First-principles data

HfSi2 (hafnium disilicide) in Fddd by PET-OMat-S (machine-learned potential) → volume 16.3 Å³ per atom [lab value: HfSi2 (Cmcm): volume 16.23 Å³/atom (diffraction)]
B6P in R-3m, -1.2% biaxial strain in the (0001) plane by PET-OMat-S (machine-learned potential) → volume 8.6 Å³ per atom
AlAs (aluminium arsenide) by PET-OMat-S+D3(BJ) (machine-learned potential) → volume 22.8 Å³ per atom [lab value: volume 22.67 Å³/atom (diffraction)]
MoVC2 in R3m by r2SCAN+SOC → volume 12.0 Å³ per atom
hcp elemental magnesium in P6_3/mmc, ε_biax = +0.5% in the (0001) plane by EAM (force field) → volume 23.3 Å³ per atom [lab value: unstrained Mg (P63/mmc): volume 23.79 Å³/atom (diffraction)]
Nb2Si in P-3m1 by PBE → volume 17.9 Å³ per atom
ordered Ge0.5Si0.5C in R3m, ε_biax = +2% in the (0001) plane by GFN1-xTB (tight binding) → volume 12.6 Å³ per atom
ZnSe (zinc monoselenide) by PBE → volume 23.5 Å³ per atom [lab value: volume 22.76 Å³/atom (diffraction)]
CaF2 in Fm-3m by PET-OMat-S (machine-learned potential) → volume 14.0 Å³ per atom [lab value: volume 13.59 Å³/atom (298 K, diffraction)]
B1 hafnium(IV) carbide by PBEsol → volume 12.2 Å³ per atom
Ga2AlP2As in I-4m2 by PBEsol → volume 21.1 Å³ per atom
ordered NbFeSb0.25As0.75 in P-43m by revTPSS → volume 15.6 Å³ per atom
Li3Cu in Pm-3m by PBEsol → volume 14.7 Å³ per atom
rock-salt PbSe in Fm-3m by r2SCAN → volume 29.3 Å³ per atom [lab value: volume 28.71 Å³/atom (diffraction)]
PtS in P42/mmc, +0.5% uniaxial strain along [001] by PBE → volume 19.1 Å³ per atom [lab value: unstrained PtS (P42/mmc): volume 18.36 Å³/atom (diffraction)]
rock-salt CsF in Fm-3m by LDA → volume 24.4 Å³ per atom [lab value: volume 27.11 Å³/atom (diffraction)]
GaP (gallium monophosphide) by LDA → volume 20.1 Å³ per atom [lab value: volume 20.24 Å³/atom (diffraction)]
InYNAs in P3m1 by LDA → volume 21.8 Å³ per atom
niccolite (nickel monoarsenide), ε_biax = +1% in the (0001) plane by r2SCAN → volume 14.2 Å³ per atom [lab value: unstrained NiAs (P63/mmc): volume 14.07 Å³/atom (diffraction)]
rock salt lead monosulfide, ε_biax = +1.2% in the (001) plane by PET-MAD-S 1.6 (machine-learned potential) → volume 27.3 Å³ per atom [lab value: unstrained PbS (Fm-3m): volume 26.06 Å³/atom (250 K, diffraction)]
zinc blende beryllium telluride, ε_biax = -0.8% in the (001) plane by GFN1-xTB (tight binding) → volume 21.2 Å³ per atom
LuAuGe in P6_3mc by MACE-MPA-0 (machine-learned potential) → volume 20.2 Å³ per atom [lab value: volume 19.68 Å³/atom (diffraction)]
NaCl-type rubidium iodide by LDA → volume 45.1 Å³ per atom [lab value: volume 49.21 Å³/atom (diffraction)]
antifluorite dimagnesium germanide in Fm-3m by AM05 → volume 21.9 Å³ per atom